Calculated properties

W2Nb (Cmcm), -1.2% biaxial strain in the (100) plane | PET-OMAD-S (machine-learned potential) | lowest Γ-point phonon frequency excluding acoustic modes (imaginary reported as negative): 122.4 cm⁻¹
Y2CoCuC (P4/mmm) | rSCAN | mean density of states in a window of roughly ±0.2 eV centred on EF: 0.360 states/eV per atom
Na2BaSnBr6 (R3) | DFT (r2SCAN) | lowest Γ-point phonon frequency excluding acoustic modes (imaginary reported as negative): 43.18 cm⁻¹ | average high-frequency dielectric constant: 3.343 | zero-frequency electronic refractive index (directional average): 1.829 | optical birefringence (extraordinary minus ordinary): -0.018
Sc5In (P-62m) | DFT (r2SCAN) | atomic volume: 24 Å3/atom
HfTiInN (P-3m1) | MACE-MPA-0 (machine-learned potential) | bulk elastic modulus: 148 GPa
Lu2NbVO8 (I-4) | BEEF-vdW | atomic volume: 12 Å3/atom
ZnO (zinc monoxide), (10-10) biaxial strain, ε = -0.8% | PET-MAD-S 1.6 (machine-learned potential) | atomic volume: 12 Å3/atom [expt.: unstrained ZnO (P63mc): volume = 11.90 Å³/atom (298 K, diffraction)]
Ti3Zn (P63/mmc) | DFT (r2SCAN) | atomic volume: 16 Å3/atom
MgLa2FeSe6 (R-3) | DFT (LDA) | mean density of states in a window of roughly ±0.2 eV centred on EF: 0.841 states/eV per atom | largest on-site spin moment: 0.000 Bohr magnetons
RbKCsRhH6 (P3m1) | rev-vdW-DF2 | atomic volume: 23 Å3/atom
Zr2Ta2CoIrSi4 (C222) | DFT (LDA) (remark: doubtful: it includes the strain energy of another functional's geometry) | energy of mixing ΔE_mix (reference states: ZrTaCoSi2 and ZrTaIrSi2, both in space group I-4m2): -8.498 meV/atom
CaCd3Zn (I4mm) | DFT (PBEsol) | lowest Γ-point phonon frequency excluding acoustic modes (imaginary reported as negative): 70.66 cm⁻¹
K5AuI4 (I4/mmm) | r²SCAN+D3(BJ) (remark: without LO-TO splitting) | ω_max(Γ): 137 cm⁻¹
La2ZnTiO6 (lanthanum zinc titanate) (R-3) | DFT (r2SCAN) (remark: without LO-TO splitting) | ω_max(Γ): 721 cm⁻¹
AcInS2 (P21/m) | MN15-L | theoretical band gap: 1.7 eV
La2Ni2GeSi (P-6m2) | PET-OMat-S (machine-learned potential) | isotropic shear modulus μ (Hill approximation): 23.82 GPa | E_VRH: 65.40 GPa | elastic stiffness c11: 126.6 GPa | elastic stiffness c12: 92.62 GPa | elastic stiffness c13: 59.63 GPa | elastic stiffness c33: 106.7 GPa